DFT results

rock-salt EuTe by HSE06 → Debye characteristic temperature 189 K [observed: Debye temperature = 134 K (NaCl type, diffraction, from X-ray Debye-Waller factors)]
CaMn₂O₄ [Pbcm] by r2SCAN0 → Debye characteristic temperature 645 K
BaMn₂P₂ [I4/mmm] by PBE0 → Debye characteristic temperature 313 K [observed: Debye temperature = 348 K (ThCr2Si2-type tetragonal, single crystal, calorimetric, low-temperature heat capacity)]
B1 RbBr by r2SCAN0 → Debye characteristic temperature 141 K [observed: Debye temperature = 136.5 K (from elastic constants, ultrasonic elastic constants at low temperature)]